Formula & Space group & Case & Method & Remark & Result & experiment \\
\hline
orthorhombic TeO2 & Fdd2, no. 43 & +1% uniaxial deformation along [010] & r²SCAN & - & cell volume per atom 15.9 Å³/atom & unstrained TeO2 (P41212): volume 14.66 Å³/atom (diffraction) \\
tetragonal SrAl4 & I4/mmm, no. 139 & - & PET-OMAD-S (machine-learned potential) & - & cell volume per atom 21.7 Å³/atom & - \\
monoclinic Na2Pt2P2S7O & Cm, no. 8 & - & PBEsol & - & E_f -0.70 eV/atom & - \\
orthorhombic La2NiZn & Amm2, no. 38 & at a pressure of 1.5 GPa & HSE06 & - & cell volume per atom 25.3 Å³/atom & - \\
Si3C2Ge & I-4m2 & - & PET-MAD-S 1.6 (machine-learned potential) & - & cell volume per atom 13.1 Å³/atom & - \\
rhombohedral Bi3Sb3WO12 & R3, no. 146 & - & PBEsol & - & K0 55 GPa & - \\
monoclinic ZrPtGe & P21/m, no. 11 & - & BEEF-vdW & - & E_f -0.51 eV/atom & - \\
orthorhombic PbSi3 & Fmm2, no. 42 & - & mBEEF & - & density of states within about 0.2 eV of the Fermi energy 0.021 states/eV per atom & - \\
tetragonal KNaCdSnS4 & I-4, no. 82 & - & PBEsol & - & lowest zone-centre optic mode frequency (negative when imaginary) 68.99 cm-1; average ε∞ 4.833; mean long-wavelength refractive index 2.198 & - \\
orthorhombic Ba3Mg4O7 & Immm, no. 71 & - & r²SCAN & - & density of states within about 0.4 eV of the Fermi energy 0.087 states/eV per atom & - \\
rhombohedral AgTaCl6 & R-3, no. 148 & - & PBEsol & without LO-TO splitting & highest phonon wavenumber at q = 0 (without LO–TO splitting) 372 cm-1 & - \\
Ba4O3 & P-43m & +3.6% biaxial strain in the (111) plane, other dimensions held & HSE06 & - & mean nearest-neighbour (NN) spacing 2.584 Å; shortest bond length from Ba to its first coordination sphere 2.576 Å; largest Ba–ligand distance in the first coordination shell 2.633 Å & - \\
Ca2Ni3P4 & P-4m2 & - & PBEsol & - & cell volume per atom 15.0 Å³/atom & - \\
orthorhombic NbMoGe2Si2 & Amm2, no. 38 & - & HSE06 & - & E_f -0.35 eV/atom & - \\
Ba2HfTiRh2P4 & C222 & - & mBEEF & - & cell volume per atom 21.4 Å³/atom & - \\
cubic Ir2Si & Fm-3m, no. 225 & - & PET-OMAD-S (machine-learned potential) & - & K0 268 GPa & - \\